Simulation summary

Crystal; Symmetry; System; Method; Remark; Highest-frequency Γ mode without LO–TO splitting [cm-1]; observed
monoclinic Al2Te2ClBr; Cm, No. 8; -; rVV10; without LO-TO splitting; 490; -
monoclinic LuBiO4; P2/c, No. 13; -; HSE06; "doubtful; without LO-TO splitting"; 679; -
ReO3-type CaZrF6; -; -; LDA; without LO-TO splitting; 646; highest zone-centre phonon = 637 cm⁻¹ (powder, 295 K, micro-Raman)
Cd4SnTe5; R3m; -; r2SCAN; without LO-TO splitting; 154; -
cubic TiOsIn2; F-43m, No. 216; -; SevenNet-l3i5 (machine-learned potential); without LO-TO splitting; 178; -
orthorhombic Nb2Pd; Fmmm, No. 69; -; PBEsol; without LO-TO splitting; 233; -
tetragonal Ag2GaBO4; I-4, No. 82; -; LDA; without LO-TO splitting; 884; -
Sc2ZrGaN; P4/mmm; -; PBEsol; without LO-TO splitting; 581; -
BaTiWO6; P312; -; PBEsol; without LO-TO splitting; 789; -
monoclinic NaVOCl4; C2, No. 5; same cell size and shape as NaTaOCl4; rVV10; without LO-TO splitting; 887; -
trigonal Rh2In3; P-3m1, No. 164; -; PBEsol; without LO-TO splitting; 202; -
cubic Sn7C; P-43m, No. 215; shear strain of +1.5% between the [001] and [110] directions; r2SCAN; without LO-TO splitting; 432; -
rhombohedral Mo2Mn3Si; R-3m, No. 166; -; r2SCAN; without LO-TO splitting; 525; -
tetragonal BeTe; P42/mnm, No. 136; at 4 GPa; r2SCAN; without LO-TO splitting; 538; BeTe (F-43m): highest zone-centre phonon = 461 cm⁻¹ (film, Raman scattering)
trigonal ordered Sn0.25Si0.75; P-3m1, No. 164; same cell size and shape as GeSi3; HSE06; without LO-TO splitting; 551; -
trigonal LiLaSTe; P3m1, No. 156; -; WC; without LO-TO splitting; 374; -
monoclinic Cs4TeSeS4; Cm, No. 8; -; PBEsol; without LO-TO splitting; 355; -
monoclinic ScMo5; C2/m, No. 12; at 6 GPa; PBEsol; without LO-TO splitting; 306; -
trigonal MoSnSSe3; P3m1, No. 156; at 1.5 GPa; rVV10; without LO-TO splitting; 294; -
GaN; R3m; on the lattice of AlN; r2SCAN; without LO-TO splitting; 800; unstrained GaN (F-43m): highest zone-centre phonon = 552 cm⁻¹
cubic ZnO2; -; -; PBEsol; without LO-TO splitting; 869; -
monoclinic BeCd2STe2; Cm, No. 8; -; PBEsol; without LO-TO splitting; 555; -
KInF2Cl2; P4/mmm; -; PET-MAD-S 1.6 (machine-learned potential); without LO-TO splitting; 544; -
hexagonal CaCdSn; P63mc, No. 186; -; WC; without LO-TO splitting; 207; -